Simulation summary

Formula; Space group; Case; experiment; Theory; Remark; Calculated band gap [eV]
CoAgGa; P3m1; magnetic moments reversed on every other (10-11) plane; -; GGA-PBE; -; 0.00
CdInGaO₄; Imma; (100) in-plane biaxial strain of -2.25%, no out-of-plane cell relaxation; -; HSE06@PBE; -; 2.63
ordered In₀.₅Ga₀.₅Te; P-6m2; -; -; HSE; doubtful: the step to a band edge, which was taken from another method's bands, may not hold here; 0.74
NaLaSn2O6; Fm-3m; -; -; HSE06@PBE; -; 3.04
ordered Hf₀.₅Ti₀.₅; R-3m; -; -; revPBE; -; 0.00
B3Al2Sb5; I-4m2; +1% biaxial strain in the (001) plane; -; r2SCAN0; -; 1.40
cubic cadmium selenide; F-43m; uniaxial strain ∥ [110]: -0.5%; unstrained CdSe (zincblende, F-43m): band gap = 1.7 eV (300 K); rVV10; -; 0.18
simple cubic antimony; -; external pressure of 4 GPa; Sb (amorphous) at ambient pressure: band gap = 0.1 eV; r²SCAN; -; 0.00
ZrWC₂; R-3m; -; -; SCAN; -; 0.00
LaNbO₄ (lanthanum niobate); P-4m2; lattice parameters set to YNbO₄ values; unstrained LaNbO4 (monoclinic fergusonite, C2/c): band gap = 4.35 eV (powder, UV-vis diffuse reflectance); HSE06@PBE; -; 3.03
AuBiH₄; Cmmm; external pressure of 3 GPa; -; rev-vdW-DF2; -; 0.00
ordered In₀.₅Ga₀.₅N; R3m; ε_biax = +2.25% in the (0001) plane; In0.5Ga0.5N (alloy, wurtzite, P63mc): band gap = 1.75 eV (film, 295 K, optical absorption); GLLB-SC; -; 0.81
KMnH₃; Pm-3m; spin-restricted; -; GGA-PBE; -; 0.00
GaAlN2; P4/mmm; -2% uniaxial strain along [001]; -; GW (G0W0 from PBE); -; 1.83
zinc-blende indium antimonide; F-43m; -; band gap = 0.16 eV; HSE; doubtful: the gap is so narrow that the bands may be crossed or inverted; 0.10
KInClBr; P4mm; lattice parameters set to TlInClBr values; -; GW (G0W0 from PBE); -; 3.97